Q: What does DFT (r2SCAN) give for InVO4 [P21/c]?
A: The calculated least direct gap is 2.40 eV.

Task: estimate the hybrid DFT (HSE06) result for InAlTe3 [Cc].
Answer: calculated least direct gap 1.60 eV

Q: What does HSE06+D3 give for FeBr$_2$ [Pnnm, orthorhombic]?
A: The calculated least direct gap is 3.68 eV and the density is 5.02 g/cm³.
Experiment gives FeBr2 (phase not stated) a density of 4.636 g/cm³ (298 K, hexagonal crystals).

Q: What does r²SCAN+U give for ScCoCu$_2$O$_5$ [Pc, monoclinic]?
A: The calculated least direct gap is 0.24 eV.

Task: estimate the DFT (r2SCAN) result for SrY2BeO5 [Pnma] (no spin).
Answer: calculated least direct gap 3.91 eV

Task: estimate the hybrid DFT (HSE06) result for Ga$_3$InN$_4$ [P6$_3$mc, hexagonal].
Answer: calculated least direct gap 2.33 eV
Measurements on Ga3InN4 (alloy, P63mc) find a band gap of 2.55 eV (film, 105 nm, 295 K, optical transmission).

Q: What does DFT (r2SCAN) give for Bi2TeO6 [Cmce]?
A: The calculated least direct gap is 2.06 eV.

Q: What does r²SCAN+rVV10 give for NdFrPo$_2$ [P6$_3$/mmc, hexagonal] (remark: 4f levels left out)?
A: The calculated least direct gap is 1.78 eV.

Task: estimate the hybrid DFT (HSE06) result for RuNa$_2$SbO$_6$ [R$\bar{3}$, rhombohedral].
Answer: calculated least direct gap 2.38 eV

Q: What does hybrid DFT (HSE06) give for MgSi$_2$B$_{12}$ [Cmc2$_1$, orthorhombic]?
A: The calculated least direct gap is 2.86 eV.

Q: What does r²SCAN+U give for rhombohedral FeBiO$_3$ [R3c, rhombohedral]?
A: The calculated least direct gap is 2.70 eV.

Q: What does r²SCAN+U give for VRu$_2$O$_5$ [P1, triclinic]?
A: The calculated least direct gap is 0.17 eV.

Task: estimate the r²SCAN+U result for OsFeO$_4$ [P2$_1$2$_1$2, orthorhombic].
Answer: calculated least direct gap 0.37 eV

Task: estimate the r²SCAN+rVV10 result for MoAl$_2$GaTe$_6$ [P$\bar{4}$2m, tetragonal].
Answer: calculated least direct gap 0.60 eV

Q: What does r²SCAN+rVV10 give for ZnScInSe4 [C2/c]?
A: The calculated least direct gap is 1.01 eV.

Task: estimate the r²SCANh result for InZnPTe [Pmn2$_1$, orthorhombic].
Answer: calculated least direct gap 1.74 eV, density 5.22 g/cm³ and energy above competing phases 5 meV/atom

Task: estimate the r²SCAN+U+rVV10 result for SnO$_2$ [I4/m, tetragonal].
Answer: calculated least direct gap 2.85 eV
In experiments on SnO2 (P42/mnm), the band gap is 3.5 eV (n-type electrode).

Task: estimate the hybrid DFT (HSE06) result for NiCoMnMo4B7N7SeS7Br3Cl3 [P3].
Answer: calculated least direct gap 1.31 eV

Task: estimate the hybrid DFT (HSE06) result for MoFe$_3$O$_6$ [R$\bar{3}$, rhombohedral].
Answer: calculated least direct gap 0.80 eV and density 5.47 g/cm³

Task: estimate the r²SCAN+rVV10 result for Sc$_2$Mn$_2$Se$_5$ [P2/c, monoclinic].
Answer: calculated least direct gap 0.46 eV

Task: estimate the hybrid DFT (HSE06) result for MnCoO$_4$ [I4$_1$md, tetragonal].
Answer: calculated least direct gap 1.04 eV

Q: What does HSE06+D3 give for N$_2$SeS$_2$Cl [Pbca, orthorhombic]?
A: The calculated least direct gap is 2.06 eV, the density is 2.92 g/cm³ and the energy above competing phases is 437 meV/atom.

Q: What does hybrid DFT (HSE06) give for hexagonal YO$_3$H$_3$?
A: The calculated least direct gap is 5.59 eV.

Task: estimate the hybrid DFT (HSE06) result for MgMoN2 [R3m].
Answer: calculated least direct gap 2.50 eV

Task: estimate the DFT (r2SCAN) result for HfMg$_2$O$_4$ [Imma, orthorhombic] (spin polarization neglected).
Answer: calculated least direct gap 4.87 eV

Q: What does HSEsol give for LiK$_2$CsGe$_4$ [Pnma, orthorhombic]?
A: The calculated least direct gap is 1.89 eV, the calculated band gap with spin-orbit coupling is 1.83 eV, the density is 3.46 g/cm³ and the energy above competing phases is -5 meV/atom.

Q: What does hybrid DFT (HSE06) give for Sn$_2$FeCd$_2$MgO$_8$ [P222$_1$, orthorhombic]?
A: The calculated least direct gap is 0.69 eV, the density is 6.21 g/cm³ and the energy above competing phases is 3 meV/atom.

Task: estimate the r²SCAN+U+rVV10 result for PbFeO(BO3) [Pnma].
Answer: calculated least direct gap 2.64 eV

Q: What does r²SCANh give for TiBaS$_3$ [P2$_1$/c, monoclinic]?
A: The calculated least direct gap is 1.20 eV and the density is 3.95 g/cm³.
In experiments on TiBaS3 (hexagonal room-temperature phase, P63cm), the band gap is 0.3 eV (300 K, scanning tunnelling spectroscopy).

Task: estimate the r²SCAN+U result for K$_2$CoSe$_2$O$_6$ [C2/m, monoclinic].
Answer: calculated least direct gap 3.39 eV

Q: What does hybrid DFT (HSE06) give for RuNaO$_2$F$_2$ [P$\bar{4}$2$_1$c, tetragonal]?
A: The calculated least direct gap is 1.54 eV.

Task: estimate the hybrid DFT (HSE06) result for defect stannite Ga$_2$ZnSe$_4$ [I$\bar{4}$2m, tetragonal].
Answer: calculated least direct gap 2.13 eV
Measurements on it find a band gap of 2.32 eV (defective stannite, single crystal, 298 K, optical absorption).